Simulation summary

| formula | space group | case | functional | result | measured |
|---|---|---|---|---|---|
| SrCd2 | P6/mmm | - | r²SCAN+rVV10 | V/N 28.9 Å³ per atom | SrCd2 (Imma): volume 28.46 Å³/atom (diffraction) |
| Ti2VO4 | Fdd2 | (100) surface | r2SCAN | surface energy γ 1.67 J m-2 | - |
| Pt5 Zn6 | Immm | - | r2SCAN | mass density 13.87 g/cm^3; energy relative to competing phases 28 meV/atom; cohesive energy per atom 3.96 eV atom⁻¹; electronic DOS g(EF) 0.22 per eV per atom | - |
| diamond-cubic Ge | Fd-3m | (100) surface | r2SCAN | surface energy γ 1.10 J m-2 | Ge (Fd-3m): surface energy 1.06 J/m² ({111} implied) |
| Ca1 Cr1 F4 | I4/mcm | - | r2SCAN | mass density 3.59 g/cm^3; energy relative to competing phases 3 meV/atom; cohesive energy per atom 5.01 eV atom⁻¹ | - |
| Cd4 O1 S3 | Pmn21 | - | r2SCAN | hydrogenic donor ionization energy ED 22.0 meV; aB* of a hydrogen-like donor 33.4 angstrom; static relative permittivity εr screening a point charge 9.7 | - |
| scheelite-type YVO4 | - | - | r²SCAN+rVV10 | mass density 4.83 g/cm^3; cohesive energy per atom 6.77 eV atom⁻¹ | YVO4 (I41/amd): density 4.22 g/cm³ (298 K) |
| (11-20)-oriented Ga1 Mn1 surface | R-3m | - | RPBE | RPBE-calculated nitrogen adsorption energy ΔE_N* -1.15 eV | - |
| ZrNi2Si2 | I4/mmm | - | PBEsol | V/N 13.4 Å³ per atom | volume 13.61 Å³/atom (diffraction) |
| Ruddlesden-Popper Ba2ZrO4 | I4/mmm | (001) surface | r²SCAN+rVV10 | H2O adsorption energy E_ads from the exchange-correlation functional used in this trial -1.08 eV | - |
| Ba16 O15 Sb1 | Fmmm | - | r²SCAN0 | net spin moment 0.00 μ_B/atom | - |
| K1 Na1 Se1 | Pnma | - | r2SCAN | high-frequency dielectric constant ε∞ (r2SCAN) 3.63 | - |
| Fe1 Li1 O8 Si3 | P-1 | - | r²SCAN+U | bulk modulus K 65 GPa | - |
| CaFe2O4-type SrY2O4 | - | - | an estimate of Ce³⁺'s light (r²SCAN+U ΔSCF and a learned potential's force constants) | estimated ΔE_Stokes(Ce³⁺) 0.34 eV; est. emission FWHM per band (Ce³⁺ doublet, 300 K) 247 meV | - |
| (2 1 1)-oriented L21 Ru2FeSi surface | - | - | r2SCAN | work function φ 4.42 eV | - |
| Y3AgN | Imma | - | r2SCAN | shear modulus 46 GPa; Young's modulus of elasticity 118 GPa | - |